SnHg3Se2Te2 (space group Pm); optB86b-vdW (remark: doubtful: it includes the strain energy of another functional's geometry); ΔH_f: -0.15 eV per atom
spinel tin nitride; DFT-PBE; B_0: 136 GPa [experiment: bulk modulus 158 GPa (powder, high-pressure X-ray diffraction in argon)]
monoclinic ordered Sn0.5Ge0.5O (space group Cm, #8); rVV10; ΔH_f: -1.24 eV per atom
orthorhombic aluminum niobate (space group Cmmm, #65), +1% biaxial strain in the (001) plane; GW (G0W0@PBEsol); calculated E_g: 2.94 eV
3R-molybdenum disulfide, +0.75% shear strain between [0001] and [11-20]; SevenNet-l3i5+D3(BJ) (machine-learned potential) (remark: without LO-TO splitting); top zone-centre optical mode: 460 cm⁻¹ [experiment: unstrained MoS2 (P63/mmc): highest zone-centre phonon 470 cm⁻¹ (300 K, infrared reflectivity)]
monoclinic Tl2Y2S3O (space group Pm, #6), +2% biaxial strain in the (001) plane, other dimensions held; DFT-PBE (remark: doubtful); electron band mass: 0.73 m0
tetragonal CaSn3Se2S2 (space group P4/mmm, #123), +2% biaxial strain in the (001) plane; DFT-PBEsol; V/N: 25.7 Å^3/atom
monoclinic AlBN2 (space group Cm, #8); DFT-r2SCAN (remark: doubtful: it includes the strain energy of another functional's geometry); ΔH_f: -1.12 eV per atom
cubic NaLiMn4S8 (space group F-43m, #216), at 10 GPa; DFT-PBEsol; DOS within ~0.4 eV of E_F: 0.432 states/eV per atom; near-E_F spin polarization: -88.26 %; max. atomic spin moment m_s: 2.406 μB
monoclinic ordered Ta0.375Nb0.625N (space group Pm, #6), at 8 GPa; DFT-PBE; DOS within ~0.4 eV of E_F: 0.192 states/eV per atom
hexagonal FeSe (space group P63/mmc); PET-OMat-S (machine-learned potential) (remark: without LO-TO splitting); top zone-centre optical mode: 185 cm⁻¹
tetragonal Cs2CaSnBr6 (space group P4/mmm, #123), at 1 GPa; DFT-PBE; unit-cell parameter a: 5.756 Å; cell length c: 11.51 Å; density: 3.936 g/cc; mean NN distance: 3.097 Å; shortest Sn nearest-neighbour distance: 2.878 Å; largest Sn–ligand distance in the first coordination shell: 2.927 Å
GaCrP (space group P-62m); DFT-PBEsol; density: 6.621 g/cc; mean NN distance: 2.399 Å; unit-cell parameter a: 6.350 Å; cell length c: 3.290 Å; Ga-site bond length averaged over the 11 nearest neighbours: 2.651 Å
ZnPbS2 (space group P4mm); LAK; calculated E_g: 0.00 eV
tetragonal Ba2TiNbO6 (space group P4/mmm, #123), on the lattice of Sr2TiNbO6; DFT (LDA); DOS within ~0.2 eV of E_F: 0.185 states/eV per atom
Li3VO4 (space group Pmn21); DFT-PBEsol (remark: without LO-TO splitting); top zone-centre optical mode: 844 cm⁻¹ [experiment: highest zone-centre phonon 884 cm⁻¹ (powder, infrared absorption)]
ordered W0.5Mo0.5Te2, atomically thin sheet; DFT (LDA); calculated E_g (direct): 1.072 eV
monoclinic GeSi2O6 (space group C2, #5), -1.6% uniaxial strain along [001]; DFT-PBE; calculated E_g (direct): 4.752 eV
hexagonal ordered Ta0.8Nb0.2N (space group P-6m2, #187); DFT-r2SCAN; DOS within ~0.2 eV of E_F: 0.028 states/eV per atom; Voigt–Reuss–Hill shear modulus: 254.4 GPa; VRH Young's modulus: 616.0 GPa; stiffness matrix element C11: 669.1 GPa; stiffness matrix element C12: 208.2 GPa; stiffness matrix element C13: 148.8 GPa
Mg4SiGe (space group P4/mmm), +3% uniaxial strain along [100], other dimensions held; r²SCAN+D3(BJ); energy relative to the unstrained structure: 7.202 meV/atom; uniaxial tensile stress (negative in compression): 3.574 GPa
PbSrTiZrO6 (space group F-43m); DFT-HSE06; calculated E_g (direct): 4.019 eV
rhombohedral carbon (space group R-3m, #166); DFT (LDA) (remark: without LO-TO splitting); top zone-centre optical mode: 1640 cm⁻¹ [experiment: C (diamond, Fd-3m): highest zone-centre phonon 1332.3 cm⁻¹ (Raman)]
WTeS, sheet; DFT-HSE06; electron affinity χ: 3.25 eV
rhombohedral ordered Cd0.5Zn0.5S (space group R3m, #160), -3% biaxial strain in the (0001) plane; DFT-PBE; V/N: 22.0 Å^3/atom